Computed values

formula & space group & system & method & remark & result & observed \\
\hline
YAlN2 & P4/mmm & - & SevenNet-0 (machine-learned potential) & - & modulus of rigidity (Hill average) 99.35 GPa; modulus of elasticity (Hill average) 255.1 GPa; elastic constant C11 319.7 GPa; elastic constant C12 114.1 GPa; elastic constant C13 144.0 GPa; elastic constant C33 331.7 GPa & - \\
cattierite (CoS2) & - & ferromagnetic & PBE & - & net magnetization 0.29 μ_B/atom & CoS2 (cubic pyrite, Pa-3): saturation moment per atom = 0.3 μB \\
Hf2PbBaO6 & P4/mmm, No. 123 & (001) plane strained biaxially by -2.4% & PBE & - & electron effective mass m* 0.62 m_0 & - \\
Sn6Mn6Mg & P6/mmm, No. 191 & ferromagnetic & revPBE & doubtful: it includes the strain energy of another functional's geometry & ΔHf 0.01 eV/atom & - \\
Tl2BrI & P4/mmm, No. 123 & - & HSE06@PBE & - & calculated lowest direct bandgap 2.552 eV & - \\
IrS2 & Pnma, No. 62 & - & PBE+D3(BJ) & - & calculated VBM–CBM gap 0.52 eV & optical gap = 0.9 eV (300 K, direct) \\
Sc4CdTe7 & P-3m1, No. 164 & - & r²SCAN & - & harmonic mean of the directional hole effective masses 0.290 m_0 & - \\
Al3In & P-6m2, No. 187 & in the unit cell of CdAl3 & LDA & without LO-TO splitting & highest optical phonon frequency at Γ 332 cm⁻¹ & - \\
SnZrPb2O6 & Cm, No. 8 & (001) plane strained biaxially by +1.2% & HSE06@PBE & - & calculated lowest direct bandgap 3.659 eV & - \\
NbCoO4 & Cmmm, No. 65 & at 10 GPa & PBEsol & - & a-axis length 6.246 angstrom; cell parameter along the b axis 6.312 angstrom; c-axis length 2.945 angstrom; crystal density 6.174 g/cm^3; nearest-neighbor distance averaged over all atoms 1.877 angstrom; smallest first-neighbour distance of cobalt 1.850 angstrom & - \\
BiGe2GaSe5 & P3m1 & - & rVV10 & - & ΔHf -0.31 eV/atom & - \\
BiInAg7Au & Pm, No. 6 & - & PBEsol & - & calculated VBM–CBM gap 0.00 eV & - \\
WHfN2 & P-6m2, No. 187 & uniaxial [0001] strain of +2.4% & revTPSS & - & DOS within ~0.2 eV of EF 0.124 states/eV per atom & - \\
Pb3C2Ge & Imm2, No. 44 & - & PBE+D3 & - & DOS within ~0.2 eV of EF 0.158 states/eV per atom; modulus of rigidity (Hill average) 31.45 GPa; modulus of elasticity (Hill average) 79.89 GPa & - \\
NiCu3 & R-3m & -1% biaxial strain in the (0001) plane & MEAM (force field) & - & volume per atom 11.4 Å³/atom & - \\
rock-salt HfN & - & (001) plane strained biaxially by -0.5% & PBEsol & - & crystal density 14.24 g/cm^3; nearest-neighbor distance averaged over all atoms 2.234 angstrom; smallest first-neighbour distance of nitrogen 2.234 angstrom; d_max from N to its first coordination shell 2.249 angstrom; (001) out-of-plane strain 0.168 % & unstrained HfN (cubic, Fm-3m): density = 13.9 g/cm³ \\